DFT results

formula	symmetry	case	functional	remark	result	experiment
ordered Ga0.25Al0.75N	P-4m2, no. 115	-	DFT (r2SCAN)	without LO-TO splitting	maximum zone-center phonon frequency (no LO-TO splitting) 839 cm⁻¹	-
ordered SnSb0.5As2.5	Fmm2, no. 42	-	DFT (r2SCAN)	-	mean density of states in a window of roughly ±0.4 eV centred on EF 0.366 states/eV per atom; highest phonon frequency at q = 0 for the cell used in the calculation 219.5 cm⁻¹	-
BaBiAs	P21/m	on the lattice of BaSbAs	hybrid DFT (HSE06)	-	calculated band-gap energy 0.00 eV	-
F6 K2 Mg1 Zn1	Fm-3m, no. 225	-	DFT (PBEsol)	-	volume 13.0 Å3/atom	-
Ga1 In5 N6	P2/m, no. 10	-	DFT (PBEsol)	-	calculated band-gap energy 0.00 eV	-
Ba9 Se1 Te2	C2/m, no. 12	-	AM05	doubtful: it includes the strain energy of another functional's geometry	E_form -0.82 eV per atom	-
BaLaCoO4	I4mm	-	DFT (r2SCAN)	-	calculated band-gap energy 0.00 eV	-
Ti3Sn	Pm-3m	+1% uniaxial strain along [111]	vdW-DF3-opt1	doubtful	average band velocity magnitude at EF 1.897 10⁵ m/s	-
Au2CuSbSe4	I-42m	-	PET-MAD-S 1.6 (machine-learned potential)	-	B0 62 GPa	-
Ga2 O3	Pbcn, no. 60	-	DSH	-	calculated band-gap energy 5.49 eV	Ga2 O3 (beta, monoclinic, C2/m): band gap 4.6 eV (powder, 300 K, diffuse reflectance)
Pt1 Ru2	P-62m, no. 189	-	DFT (LDA)	-	E_form 0.06 eV per atom	-
O1 Sn2 Zr6	Fm-3m, no. 225	-	r2SCAN+rVV10	-	volume 19.9 Å3/atom	-
Ca1 Si2 Zn2	P6_3/mmc, no. 194	-	MS0	-	calculated band-gap energy 0.00 eV	-
Nb1 Rh2 Ru4 Ta1	P4/mmm, no. 123	-	PET-OMat-S (machine-learned potential)	without LO-TO splitting	maximum zone-center phonon frequency (no LO-TO splitting) 202 cm⁻¹	-
VNi6Bi	P4/mmm	-3% biaxial strain in the (001) plane, other dimensions held	DFT (PBEsol)	-	strain energy Es 31.73 meV/atom; mean in-plane stress (negative in compression) -15.28 GPa	-
Nb3Ru4Ag	I4/mmm	-	hybrid DFT (HSE06)	-	frequency of the lowest Γ-point optical mode (negative values denote imaginary frequencies) 108.3 cm⁻¹	-
Bi1 Li2 Sc1 Te4	P2/m, no. 10	-	hybrid DFT (HSE06)	without LO-TO splitting	maximum zone-center phonon frequency (no LO-TO splitting) 239 cm⁻¹	-
Hf1 Mo2 O8	P-3m1, no. 164	(0001) in-plane biaxial strain of -3.6%, no out-of-plane cell relaxation	HSE06+D3	-	calculated band-gap energy 4.85 eV	-
stannite Cu2CdSiTe4	I-42m, no. 121	(001) biaxial strain, ε = +1%	GLLB-SC	-	calculated smallest direct gap 1.062 eV	-
Ca1 Mg1 S2	Cmcm, no. 63	-	DFT (PBEsol)	-	E_form -1.75 eV per atom	-
Cu1 Mg1 Ti1 Zn1	F-43m, no. 216	(110) biaxial strain, ε = +1%	hybrid DFT (HSE06)	-	mean density of states in a window of roughly ±0.2 eV centred on EF 0.420 states/eV per atom; average band velocity magnitude at EF 5.474 10⁵ m/s; strain energy Es 1.855 meV/atom; mean in-plane stress (negative in compression) 1.939 GPa	-
Ge1 Mg1 O6 Y2	R-3, no. 148	-	DFT (r2SCAN)	-	volume 10.9 Å3/atom	-
Au5 Sn1	R32, no. 155	-	HSE12	-	frequency of the lowest Γ-point optical mode (negative values denote imaginary frequencies) 39.54 cm⁻¹	-
Ag2HgGeTe4	I-42m	+1.5% biaxial strain in the (100) plane, other dimensions held	DFT (r2SCAN)	without LO-TO splitting	maximum zone-center phonon frequency (no LO-TO splitting) 211 cm⁻¹	-
ScHf2Ir3	P4/mmm	-	HISS	-	mean density of states in a window of roughly ±0.2 eV centred on EF 0.337 states/eV per atom	-
CuInSTe	I212121	-	DFT (PBEsol)	-	E_form -0.32 eV per atom	-
2H-BaNiO3	P6_3/mmc, no. 194	(0001) in-plane biaxial strain of +3%, no out-of-plane cell relaxation	hybrid DFT (HSE06)	-	calculated smallest direct gap 3.212 eV	-
Ag1 Ni1 Pd3	C2/c, no. 15	-	SevenNet-l3i5 (machine-learned potential)	-	volume 15.0 Å3/atom	-
Li2 S2 Sr1	P-3m1, no. 164	-	vdW-DF3-opt2	-	CBM effective mass 0.66 m₀	-
CaGeO3 perovskite	Pnma, no. 62	+1% strain applied along the [001] axis	rigid-ion Morse (force field)	-	volume 10.5 Å3/atom	unstrained CaGeO3 (Pnma): volume 10.32 Å³/atom (diffraction)
Ba5 Ca1	P4/mmm, no. 123	-	DFT (PBEsol)	-	calculated band-gap energy 0.00 eV	-
wurtzite BeO	P6_3mc, no. 186	+1% strain applied along the [1-100] axis	G0W0+BSE	-	binding energy of the lowest zero-momentum exciton 0.690 eV; lowest optically allowed excitonic transition energy 10.45 eV; n(589 nm) with excitonic effects 1.734	unstrained BeO (hexagonal, P63mc): refractive index 1.72 (at 589 nm); unstrained BeO (wurtzite, P63mc): exciton binding energy 175 meV